Simulation summary

The (10$\bar{2}$) facet of Nb$_3$RbSe$_3$ (space group P2$_1$/m, monoclinic) was studied in DFT-r2SCAN, where its specific surface energy equals 0.19 J m⁻².
Nb$_2$Ta$_2$C$_3$S$_2$ (space group P$\bar{3}$m1, trigonal) (gap: HSE06) was studied in r²SCAN+D4, with independent particles, where its film thickness required to reach an optical density of 3 at 193 nm equals 43 nm, its thin-film refractive index (n) at λ = 193 nm equals 2.13 and its film extinction coefficient at 193 nm equals 2.43.
Within DFT-r2SCAN, ReHo$_2$H$_6$ (space group Fm$\bar{3}$m, cubic) (remark: 4f moments left out) is found to have a total magnetic moment per atom of 0.00 Bohr magnetons per atom.
Within DFT-r2SCAN, NbY$_4$N$_5$ (space group C2/m, monoclinic) is found to have an incompressibility of 191 GPa.
Within DFT-HSE06, BaRbP (space group P6$_3$/mmc, hexagonal) is found to have a calculated bandgap energy of 1.31 eV.
In$_2$Ag$_3$Sc (space group P6$_3$/mmc, hexagonal) was studied in DFT-r2SCAN, where its volumetric mass density equals 8.31 g/cm^3, its energy relative to competing phases equals 57 meV per atom, its E$_{coh}$ equals 3.11 eV atom⁻¹ and its density of states at the Fermi level equals 0.42 per eV per atom.
Within Boltzmann equation in r²SCAN, with Lu's mass set to 138.9, Sn$_2$Lu$_2$O$_7$ (space group Fd$\bar{3}$m, cubic) (temperature: 300, grain: 20, mass of: Lu, mass: 138.9) is found to have a relative coherence contribution to the lattice thermal conductivity at 300 K (BTE, r2SCAN, one element's mass changed) of 26.48 %, a r2SCAN BTE 4ph share of heat-carrying phonon scattering at T = 300 K with mass substitution on one element of 13.5 %, a mean free path above which phonons carry half of the heat at 300 K (Boltzmann transport equation, r²SCAN, altered mass for one element) of 14.4 nm, a BTE-calculated LTC along the a axis at 300 K using r2SCAN with one element assigned a different mass of 2.27 W/m·K, a b-axis lattice thermal conductivity at 300 K (BTE, r2SCAN) with the atomic mass of one element changed of 2.27 W/m·K and a r²SCAN Boltzmann transport lattice thermal conductivity κ$_{lat}$ along c at 300 K with an artificial mass for one element of 2.27 W/m·K.
BeTaB (space group C2/m, monoclinic) was studied in DFT-r2SCAN, where its r.m.s. velocity on the Fermi surface equals 7.54 10⁵ m/s, its a-axis plasma frequency equals 3.08 eV, its b-axis plasma frequency equals 3.15 eV and its intraband plasma frequency for c-axis polarisation equals 3.09 eV.
Within DFT-PBEsol, Mg$_6$LiB$_2$ (space group P3m1, trigonal) is found to have a total magnetic moment per atom of 0.00 Bohr magnetons per atom.
W$_3$Ni$_2$Cs$_2$O$_{12}$ (space group P2$_1$3, cubic) was studied in DFT-r2SCAN (remark: the magnetic order is undecided), where its largest atom-resolved magnetic moment equals 1.69 μ_B, its saturation magnetic polarisation J$_s$ equals 0.00 T and its energy by which FM order is favored over the best competing order equals -2 meV per magnetic atom.
GaS (space group R$\bar{3}$m, rhombohedral) was studied in HSE06+D3, where its calculated E$_g$^dir equals 2.58 eV, its volumetric mass density equals 4.04 g/cm^3 and its energy relative to competing phases equals 6 meV per atom. As measured, GaS (3-layer polytype, R-3m) has a band gap of 2.55 eV (film, room-temperature photoluminescence). As measured, GaS (hexagonal (lamellar), P63/mmc) has a density of 3.86 g/cm³.
Within r²SCAN+rVV10, TaNb2TeIBr3Cl3 (space group Cm) is found to have a mean atomic volume of 27.0 Å^3/atom.
Within DFT-r2SCAN, the (101) surface of SiBAs (space group Imm2) (remark: may be polar) is found to have a specific surface energy of 1.28 J m⁻².
Ni$_4$Co$_{25}$ (space group I$\bar{4}$3m, cubic) was studied in DFT-r2SCAN, where its incompressibility equals 213 GPa.
Sc$_3$O$_4$ (space group Cmcm, orthorhombic) was studied in DFT-r2SCAN, where its phonon-limited resistivity at 300 K along the most conductive direction (r2SCAN) equals 28.09 μΩ-cm, its ratio of the largest to the smallest principal resistivity calculated with r2SCAN equals 6.50, its r2SCAN electron-phonon resistivity at 77 K in the Ziman approximation equals 4.56 μΩ-cm, its r2SCAN phonon-limited TCR at 300 K equals 0.443 % per K, its Drude relaxation time at 300 K (r2SCAN) equals 10.8 fs and its r2SCAN plasma frequency equals 2.80 eV.
BeZnSe$_2$ (space group P$\bar{4}$m2, tetragonal) was studied in r²SCAN+rVV10, where its volumetric mass density equals 4.91 g/cm^3, its energy relative to competing phases equals 26 meV per atom and its E$_{coh}$ equals 3.60 eV atom⁻¹.